DFT results

crystal; space group; case; method; net moment [μB per atom]; measured
M'-type gadolinium tantalate; -; (001)-plane biaxial strain: +2%; r2SCAN; 1.2; unstrained GdTaO4 (C2/c): saturation moment per atom 1.147 μB (powder, saturating magnetisation at 2 K and 9 T)
MnCrCaP2; I-4m2; (100)-plane biaxial strain: -1.5%; HSE06; 1.2; -